Calculated properties

## tetragonal CrTiTaO6 in P42nm
r²SCAN+U results
volume per atom: 10.7 A^3/atom

## CsCl-type ScMg
r²SCAN results
volume per atom: 23.3 A^3/atom

## rhombohedral Hg3FeSe4 in R3m
r²SCAN results
volume per atom: 27.7 A^3/atom

## monoclinic Ca2HfO4 in P21/c
r²SCAN+rVV10 results
volume per atom: 13.8 A^3/atom

## trigonal CsCu3Se2 in P-3m1
PBE results
volume per atom: 31.0 A^3/atom

## Er2Yb3Mg4 in I4mm
PBE results
volume per atom: 28.8 A^3/atom

## YAB (YAl3(BO3)4) in R32
PBE results
volume per atom: 9.2 A^3/atom
experimental value: volume 9.02 Å³/atom (diffraction)

## monoclinic Ba3Al2P4 in C2/c
r²SCAN+rVV10 results
volume per atom: 27.6 A^3/atom

## ZrO2 in C2/m
PBEsol results
volume per atom: 14.7 A^3/atom
experimental value: ZrO2 (P21/c): volume 11.74 Å³/atom (diffraction)

## orthorhombic Pb5CuF12 in Amm2
r²SCAN results
volume per atom: 15.8 A^3/atom

## monoclinic SnCl2 in Pm
r²SCAN+rVV10 results
volume per atom: 26.0 A^3/atom
experimental value: SnCl2 (Pnma): volume 26.49 Å³/atom (diffraction)

## CaMnO3 in R-3
r²SCAN results
volume per atom: 11.5 A^3/atom